First-principles data

CaN2Cl2 [C2/m, #12], ε_biax = +1.6% in the (001) plane
functional: vdW-DF-cx
mean atomic volume: 26.1 Å^3/atom

Ti2Pt [I4/mmm]
functional: EAM (force field)
mean atomic volume: 16.9 Å^3/atom

rock-salt GaN [Fm-3m], +4.5% biaxial strain in the (110) plane
functional: GGA-PBEsol
mean atomic volume: 10.1 Å^3/atom
measured: unstrained GaN (P63mc): volume = 11.52 Å³/atom (diffraction)

CoSnCl6 [R-3, #148]
functional: HSEsol
mean atomic volume: 22.2 Å^3/atom

chalcopyrite GaAlP2
functional: GGA-PBEsol
mean atomic volume: 20.3 Å^3/atom

Sc3In3YN7 [R3m, #160]
functional: GGA-PBEsol
mean atomic volume: 12.2 Å^3/atom

Zn2SnO4 (zinc orthostannate) [Imma, #74]
functional: GGA-PBEsol
mean atomic volume: 11.6 Å^3/atom

Ta3Ti3Ge2Si [P-62m, #189]
functional: PET-OMat-S (machine-learned potential)
mean atomic volume: 16.2 Å^3/atom